Calculated properties

Crystal & Space group & System & Theory & Atomic volume [A^3/atom] & observed \\
\hline
Au1 Lu1 & #62 & - & r²SCAN & 22 & Au1 Lu1 (Pm-3m): volume = 21.35 Å³/atom (diffraction) \\
Na1 Sb1 Sr1 & #216 & - & r²SCAN & 37 & - \\
Zr6RuTe2 & P-62m & - & GGA-PBE & 22 & - \\
thorite (thorium(IV) silicate) & - & - & HSE & 13 & volume = 13.45 Å³/atom (diffraction) \\
AlBS3 & P61 & - & HSEsol & 17 & - \\
Mg1 Ni1 Zn2 & #216 & - & r²SCAN & 14 & - \\
Sn1 Te2 Tl2 & #8 & - & r2SCAN+rVV10 & 33 & - \\
Cl4 Cs1 Hg1 Rb1 & #40 & - & r2SCAN+rVV10 & 34 & - \\
B5 C7 Li6 & #189 & - & GGA-PBE & 8 & - \\
rhodium(III) oxide hydroxide & #198 & - & r2SCAN+D4 & 8 & - \\
La2 Rh3 Sn5 & #72 & - & GGA-PBE & 23 & volume = 22.12 Å³/atom (diffraction) \\
K2 Mn1 S6 & #148 & - & r²SCAN & 22 & - \\
K2 Pt1 & #194 & - & r²SCAN & 30 & - \\
chalcopyrite silver aluminum diselenide & #122 & - & HSE & 25 & volume = 23.83 Å³/atom (diffraction) \\
Al8 Mo3 & #12 & - & GGA-PBE & 15 & - \\
N1 Na1 Sr1 & #131 & - & r²SCAN & 21 & - \\
Al1 Cs1 Hg2 S4 & #20 & - & r²SCAN & 26 & - \\
Ba1 Mg4 Si2 & #136 & - & GGA-PBE & 24 & - \\
Ba1 Bi2 Sr2 & #164 & - & GGA-PBE & 45 & - \\
Ba1 Pd1 Sn3 & #107 & - & GGA-PBE & 28 & - \\
S4 Ta4 Te4 Zn1 & #216 & treated as non-magnetic & GGA-PBE & 25 & - \\
Ag1 Bi2 Na3 O6 & #5 & - & r²SCAN & 14 & - \\
rubidium hexafluorotantalate(V) & #225 & - & r²SCAN & 26 & - \\
NaMn(CN)3 & R-3 & - & r²SCAN & 15 & volume = 15.21 Å³/atom (300 K, diffraction) \\
As4 Ca1 Na2 Zn3 & #11 & - & r2SCAN+rVV10 & 20 & - \\
Fe2BeGa & I4/mmm & - & r²SCAN & 11 & - \\
manganese(I) chloride & #164 & - & r2SCAN+U+rVV10 & 22 & - \\
Ga1 Mn1 Ni2 & #139 & - & GGA-PBE & 12 & - \\
Cl5 K1 Mg1 Rb2 & #123 & - & r2SCAN+rVV10 & 29 & - \\
Al7 Pt4 Y3 & #71 & - & r²SCAN & 18 & - \\
Al1 O6 Y3 & #36 & - & r²SCAN & 13 & - \\
Cr1 H7 K1 Ti1 & #67 & - & GGA-PBE & 9 & - \\